## NaNiF$_{3}$ (Pnma)
r2SCAN results
G: 39 GPa
E: 101 GPa

## HgSnAs2 (R-3m)
r2SCAN+rVV10 results
relative energy of the chalcopyrite phase: -98 meV/atom

## Cu$_{3}$SF (Amm2)
r2SCAN+rVV10 results
volume: 16 Å^3/atom

## LuGaHfO5 (Pnma)
r2SCAN results
calculated minimum direct energy gap: 3.92 eV

## Au$_{2}$SiTe$_{3}$ (P1), spin-restricted
r2SCAN+rVV10 results
volume: 29 Å^3/atom

## Cs$_{2}$Co$_{3}$FeTe$_{4}$ (P1)
r2SCAN results
volumetric mass density: 5.85 g/cm^3
energy above the convex hull of competing phases: 107 meV/atom
energy of cohesion: 3.35 eV atom⁻¹

## VCrCo$_{2}$Si$_{2}$ (P2$_{1}$/m)
PBEsol results
net magnetization: 0.0 μB/atom

## K$_{3}$Fe$_{2}$Co$_{4}$As$_{6}$ (C2/m), j: 1.05, double counting: fixed, kelvin: 600
r2SCAN+DMFT at 600 K with J = 1.05 eV and a fixed double counting, paramagnetic results
gap in the paramagnetic DMFT spectral function: 0.0 eV
DMFT long-time local moment along one axis in the paramagnetic state, maximum over sites: 1.17 μ_B
maximum DMFT instantaneous local moment √⟨m_z²⟩: 2.24 μ_B

## ScInTe2 (R-3m)
G0W0@HSE06 with spin-orbit coupling results
E$_{inv}$ (G0W0, negative for inverted bands): 0.49 eV
class margin from G₀W₀ quasiparticle energies: 0.49 eV

## ZnPtS$_{2}$ (Pnnm)
r2SCAN+rVV10 results
volume: 19 Å^3/atom

## Ba$_{3}$TiN$_{3}$ (P6$_{3}$/m)
r2SCAN results
volumetric mass density: 4.20 g/cm^3
energy above the convex hull of competing phases: 156 meV/atom
energy of cohesion: 4.58 eV atom⁻¹
DOS(E$_{F}$): 0.16 per eV per atom

## LiAgMgSiS$_{4}$ (Pc)
r2SCANh results
formation energy from the elements: -1.1 eV atom⁻¹

## AgGeF$_{3}$ (P2$_{1}$3)
r2SCAN results
formation energy from the elements: -1.9 eV atom⁻¹

## Sr$_{2}$Co$_{2}$ScN$_{3}$ (P2/m)
r2SCAN results
volume: 16 Å^3/atom

## 2H-NbTe2 (P63/mmc)
r2SCAN+rVV10 results
calculated electronic band gap: 0.0 eV
experimental value: NbTe2 (C2/m): band gap = 0 eV (a metal, no gap)

## Mn$_{2}$O(PO$_{4}$) (C2/c), (001) face
r2SCAN results
surface energy γ: 0.8 J/m^2

## CaMnGe (Pnma)
r2SCAN results
volume: 21 Å^3/atom
experimental value: CaMnGe (P4/nmm): volume = 21.53 Å³/atom (diffraction)

## Bi2NiS5 (P-1)
r2SCAN+rVV10 results
volumetric mass density: 5.80 g/cm^3
energy above the convex hull of competing phases: 87 meV/atom
energy of cohesion: 3.54 eV atom⁻¹
DOS(E$_{F}$): 0.04 per eV per atom

## Mn$_{4}$IrCu$_{3}$ (P4mm)
r2SCAN results
net magnetization: 0.0 μB/atom

## Hf$_{2}$TaC$_{2}$N (Immm)
r2SCAN results
volume: 12 Å^3/atom

## BaZr2F10 (C2/c)
HSE06 results
calculated electronic band gap: 8.3 eV

## ordered Li$_{3}$Mg$_{3}$Ga$_{0.5}$Al$_{0.5}$P$_{4}$ (F$\bar{4}$3m), gap: own, wavelength: 1030, thickness: 500
r2SCAN with independent particles and r2SCANh's gap results
spread of the absorption onset energy E$_{onset}$ between polarisations: 0.00 eV
abs. coeff. (1030 nm): 0.00 per μm
photovoltaic efficiency limit for an absorber thickness of 500 nm: 9.0 %
IPA optical dielectric constant: 6.38

## HfSnN2 (R3m)
r2SCAN results
net magnetization: 0.0 μB/atom

## AuSb2O6 (P-1)
r2SCAN+rVV10 results
net magnetization: 0.0 μB/atom